First-principles data

Calculations on InLiS (#28) with PET-MAD-S 1.6 (machine-learned potential) (remark: doubtful: it includes the strain energy of another functional's geometry) yield a formation energy of -0.76 eV per atom. With PET-OMat-S (machine-learned potential), we obtain for BiO2 (#136) a mean atomic volume of 16.0 A^3/atom. In the lab, BiO2 (P21/m) shows a volume of 23.80 Å³/atom (298 K, diffraction). Calculations on In4TeSe2S (#156) with PBE+D3(BJ) yield a mean atomic volume of 29.9 A^3/atom. With rev-vdW-DF2, we obtain for Sn3CdO4 (#12) (biaxially strained by +1.2% in the (001) plane) a theoretical Eg^dir of 1.082 eV. Calculations on ZrNbMn (#74) (uniaxial strain ∥ [001]: -0.8%) with PBE yield a maximum first-shell bond length around niobium of 3.102 angstrom and an average transverse strain of 0.314 %. With AM05, we obtain for MoSiC2 (#115) (biaxially strained by +3% in the (001) plane) (remark: doubtful) a strain energy per atom of 17.84 meV atom⁻¹. Calculations on Ga3AlSb4 (#160) (uniaxial strain ∥ [0001]: +1%) with PET-OMat-S (machine-learned potential) yield a mean atomic volume of 30.3 A^3/atom. Calculations on CaAgCoAs2 (#119) with PBEsol yield an average DOS within approximately ±0.4 eV of the Fermi level of 0.715 states/eV per atom and a largest single-site spin moment (m_max) of 1.166 μ_B.